Calculated properties

CaPdCl4 in I4/mcm, on the lattice of CaCuCl4 by HSE → average distance from each atom to its closest neighbor 2.406 Å, average distance from the Pd site to its 4 nearest neighbors 2.310 Å
monoclinic Li2CdGeSe3Te in Cm by r²SCAN → volume 26.1 Å^3/atom
bcc antimony by HSEsol → DOS within ~0.2 eV of EF 0.516 states/eV per atom, average Fermi velocity 16.92 10⁵ m/s
rhombohedral HgCdSTe in R3m, cell parameters taken from HgZnSTe by r²SCAN → DOS within ~0.2 eV of EF 0.039 states/eV per atom
tetragonal MgLi2SiS4 in I-42m by r2SCAN-L → directional harmonic mean hole mass ⟨1/mh*⟩⁻¹ 1.555 m₀
orthorhombic PbZn2SnSe4 in Pmmm by MVS → computed band-gap energy 0.00 eV
monoclinic C2HgN2S2 in C2/m by r2SCAN+D4 → conduction-band effective mass 0.92 m₀
tetragonal LaTi2BiO6 in I4mm by r²SCAN (remark: doubtful: two programs disagree under PBEsol) → DOS within ~0.2 eV of EF 0.341 states/eV per atom
orthorhombic Cu2ZnGeTe4 in Ama2 by SCAN+rVV10 → computed band-gap energy 0.00 eV
La6Co2Ni in P-31m by r²SCAN → DOS within ~0.2 eV of EF 0.904 states/eV per atom, G_VRH 7.17 GPa, Young's modulus (Voigt–Reuss–Hill average) 19.29 GPa, elastic stiffness constant C11 41.39 GPa, elastic stiffness constant C12 19.18 GPa, elastic stiffness constant C13 11.00 GPa
2H-zinc sulfide by r²SCAN → volume 19.6 Å^3/atom [lab value: volume = 19.81 Å³/atom (diffraction)]
tetragonal Ti2TaCr in P4/mmm by GGA-PBEsol → heat of formation 0.08 eV/atom
orthorhombic TiNiCu in Cmcm by MS-PBEl → DOS within ~0.2 eV of EF 0.904 states/eV per atom
monoclinic Ag4SiGeS6 in Cm, at 8 GPa by r²SCAN → volume 18.9 Å^3/atom
tetragonal MnAl2 in P4/mmm, 120° magnetic spiral by GGA-PBEsol (remark: doubtful) → highest spin moment of any atom 0.504 μB, ΔE vs. the calculation with initially parallel spins 42.05 meV per Mn atom
trigonal Mn2Ga2Si in P-3m1, FM by DFT-LDA → net spin moment 0.63 μB/atom
SrSc2HfO6 in R-3 by HSE → bulk elastic modulus 143 GPa
monoclinic Ga4TeSe3 in Cm, uniaxial strain ε = +2.4% along [010] by HSE06+D3(BJ) → computed band-gap energy 1.35 eV
tetragonal V2Fe2PtNi3 in I4mm by GGA-PBEsol → transverse wave speed cT in a polycrystalline solid 3.173 km/s, θD from the mean sound velocity 464.6 K
orthorhombic Sr4AuAg3 in Pmm2 by HSE12 → computed band-gap energy 0.00 eV
rhombohedral C12H12CrO6 in R3, at 0.5 GPa by r2SCAN+D3(BJ) (remark: doubtful: two programs disagree under rVV10) → conduction-band effective mass 5.73 m₀
tetragonal magnesium acetylide (MgC2) in P42/mnm by HSE (remark: doubtful) → directional harmonic mean hole mass ⟨1/mh*⟩⁻¹ 1.323 m₀
Ti2Ir in Fd-3m, -1.2% biaxial strain in the (111) plane by PET-OMAD-S (machine-learned potential) → strain-induced change in total energy 3.272 meV atom⁻¹, average of the two in-plane principal stresses (tension taken as positive) -2.735 GPa
orthorhombic C6H11AuCl2S3 in P212121, uniaxial strain ε = +1% along [001] by DD-RSH-CAM → computed band-gap energy 6.31 eV
La4In2O in I4/mmm by HSE → DOS within ~0.2 eV of EF 0.406 states/eV per atom
cubic Nb6GaSn in Pm-3, cell parameters taken from Nb6GaGe by AM05 → DOS within ~0.2 eV of EF 1.449 states/eV per atom
tetragonal K5PdAgO2 in P4/mmm by r²SCAN → heat of formation -0.74 eV/atom
tetragonal Al3Ni4 in I4/mmm by r²SCAN → volume 11.9 Å^3/atom
MgZn4S3Te2 in R3m by GGA-PBEsol (remark: doubtful: the gap is so narrow that the bands may be inverted) → directional harmonic mean hole mass ⟨1/mh*⟩⁻¹ 0.326 m₀
V3Zn in Pm-3m, spins ferromagnetic by GGA-PBEsol → cell parameter a 3.742 Å, volumetric mass density 6.915 g/cm^3, average distance from each atom to its closest neighbor 2.646 Å
trigonal PbMg7S6Se2 in P3m1 by DFT-LDA (remark: doubtful: it includes the strain energy of another functional's geometry) → heat of formation -1.28 eV/atom
monoclinic PbSnBeSe3 in P21/m by PBE0 → computed band-gap energy 1.61 eV